- NbHf$_2$Ge$_2$ in P4/mbm: PBEsol volume 17.6 Å³ per atom
- TiC in Cmmm: LDA volume 10.0 Å³ per atom [lab value: TiC (Fm-3m): volume 10.13 Å³/atom (diffraction)]
- C$_4$H$_{12}$I$_4$N$_2$ in P$\bar{1}$, at p = 3 GPa: HSE06+D3 volume 12.5 Å³ per atom [lab value: C4H12I4N2 (P-1) at ambient pressure: volume 14.31 Å³/atom (85 K, diffraction)]
- C$_8$H$_8$Cl$_4$ in P2$_1$/c: rVV10 volume 11.8 Å³ per atom
- C$_5$H$_3$IN$_2$O$_2$ in P1, at p = 4 GPa: PET-MAD-S 1.6+D3(BJ) (machine-learned potential) volume 10.6 Å³ per atom
- HgTlBr$_3$ in Pm$\bar{3}$m: PBEsol volume 32.7 Å³ per atom
- Al3B2Sb5 in I-4m2, -3% biaxial strain in the (001) plane: HSE06 volume 23.5 Å³ per atom
- Au$_2$Hf in I4/mmm, at p = 6 GPa: SevenNet-l3i5 (machine-learned potential) volume 18.1 Å³ per atom
- Ti4Ta4TeSe3 in I4mm: rVV10 volume 20.0 Å³ per atom
- Sc$_4$SiGe$_3$ in Cm: r2SCAN volume 18.8 Å³ per atom
- Hg$_2$CdMgSe$_4$ in Fmm2: MACE-MPA-0 (machine-learned potential) volume 29.9 Å³ per atom
- Pt$_2$NbIn in P4/mmm: SCAN+rVV10 volume 16.4 Å³ per atom
- K2NaGeOF5 in I4mm, +1.5% biaxial strain in the (110) plane: PBEsol volume 14.3 Å³ per atom
- BaSnS3 in Pm-3m, at 12 GPa: vdW-DF-cx volume 22.7 Å³ per atom
- ZnGaSiN3 in Cc: LDA volume 10.5 Å³ per atom
- D022 Pd$_3$Nb in I4/mmm, +1.2% (001) biaxial strain: r2SCAN volume 15.5 Å³ per atom [lab value: unstrained Pd3Nb (I4/mmm): volume 15.01 Å³/atom (diffraction)]
- Pd$_3$Ni$_4$ in I4/mmm: PBEsol volume 12.3 Å³ per atom
- Sr2Zr3O8 in C2/m, at 8 GPa: r2SCAN volume 14.5 Å³ per atom
- Cu$_5$Mo in Cmmm: r2SCAN volume 12.3 Å³ per atom
- AgMn$_3$Ti$_8$ in P4/mmm: LDA volume 14.2 Å³ per atom
- InLiLaCa in P4$_2$/mmc: r2SCAN volume 29.9 Å³ per atom
- RuK$_4$O$_4$ in C2/m: MACE-MPA-0 (machine-learned potential) volume 19.9 Å³ per atom
- SnInNi in P4mm, at p = 4 GPa: SevenNet-l3i5 (machine-learned potential) volume 19.1 Å³ per atom
- Bi$_2$NiMn$_6$ in P$\bar{6}$2m: HSE03 volume 20.0 Å³ per atom
- BiPbTe$_3$ in P2$_1$/m: rev-vdW-DF2 volume 34.5 Å³ per atom
- Au$_9$MnNb$_2$ in P4/mmm: PBEsol volume 17.1 Å³ per atom
- POF in P2$_1$: LDA volume 14.3 Å³ per atom
- PtTa in Pm$\bar{3}$m: LDA volume 16.2 Å³ per atom
- PbAl$_4$Pt in P4/mmm: r2SCAN volume 20.3 Å³ per atom
- TiSn2O6 in P312: PBEsol volume 11.4 Å³ per atom
- HfGeO$_4$ in Cmmm: LDA volume 10.7 Å³ per atom [lab value: HfGeO4 (I41/a): volume 10.34 Å³/atom (diffraction)]
- CoNi3GeSi3 in R3, -3% biaxial strain in the (0001) plane: PBEsol volume 11.0 Å³ per atom